First-principles data

BiNiF<sub>5</sub> in C2/c, No. 15, Al<sub>Ni</sub>, 1 in 4 / DFT (PBEsol) (remark: not the ground state) / theoretical max. energy gap near E<sub>F</sub>: 0.798 eV / theoretical occupied-unoccupied gap: 0.000 eV
KZnSb in P-6m2, In substituting for Zn, 1 in 8 / DFT (r2SCAN) (remark: doubtful: the moment doesn't fit the electron count, so bands are partly filled on this k-mesh) / theoretical max. energy gap near E<sub>F</sub>: 0.373 eV / theoretical occupied-unoccupied gap: 0.000 eV
In3GaP4 in Pm / DFT (PBEsol) / theoretical max. energy gap near E<sub>F</sub>: 0.631 eV / theoretical occupied-unoccupied gap: 0.631 eV [expt.: In0.75Ga0.25P (P63mc): band gap = 1.6 eV (nanostructure, 10 K, photoluminescence assigned to band-to-band emission)]
Mg3Zn5Se4Te4 in Pm / DFT (PBEsol) / theoretical max. energy gap near E<sub>F</sub>: 1.042 eV / theoretical occupied-unoccupied gap: 1.042 eV
NbHf<sub>2</sub>ScO<sub>8</sub> in C2, No. 5, N<sub>O</sub> (4-fold site), 1 in 16 / hybrid DFT (HSE06) / theoretical max. energy gap near E<sub>F</sub>: 2.126 eV / theoretical occupied-unoccupied gap: 1.888 eV / total magnetization of the cell: 1 μ_B / maximum local spin moment: 0.575 μ_B
CaSb<sub>2</sub>S<sub>4</sub> in P1, No. 1, V<sub>S</sub> (q = 0) (site 5 of 8), 28-atom cell / vdW-DF2 / theoretical max. energy gap near E<sub>F</sub>: 1.177 eV / theoretical occupied-unoccupied gap: 1.177 eV
K2TiS3 in C2/c / OFR2 / theoretical max. energy gap near E<sub>F</sub>: 1.342 eV / theoretical occupied-unoccupied gap: 1.342 eV
Ga<sub>2</sub>InP<sub>2</sub>Sb in Cm, No. 8 / hybrid DFT (HSE06) / theoretical max. energy gap near E<sub>F</sub>: 1.164 eV / theoretical occupied-unoccupied gap: 1.164 eV
Ga<sub>3</sub>In<sub>3</sub>PAs<sub>5</sub> in Pm, No. 6 / SCAN+rVV10 / theoretical max. energy gap near E<sub>F</sub>: 0.282 eV / theoretical occupied-unoccupied gap: 0.282 eV
K2HF in P4/mmm, Ba substituting for K (next to 4 F and 2 H), 1 in 16 / hybrid DFT (HSE06) / theoretical max. energy gap near E<sub>F</sub>: 4.334 eV / theoretical occupied-unoccupied gap: 0.000 eV / maximum local spin moment: 0.086 μ_B
SrLi<sub>2</sub>SiO<sub>4</sub> in I-42m, No. 121, O<sub>i</sub> (q = 0), 32-atom cell / hybrid DFT (HSE06) / theoretical max. energy gap near E<sub>F</sub>: 6.744 eV / theoretical occupied-unoccupied gap: 6.744 eV
Mg2MnGaN4 in Pmn21, neutral N vacancy (site 3 of 3), 32-atom cell / hybrid DFT (HSE06) / theoretical max. energy gap near E<sub>F</sub>: 1.212 eV / theoretical occupied-unoccupied gap: 1.212 eV / total magnetization of the cell: 9 μ_B / maximum local spin moment: 2.527 μ_B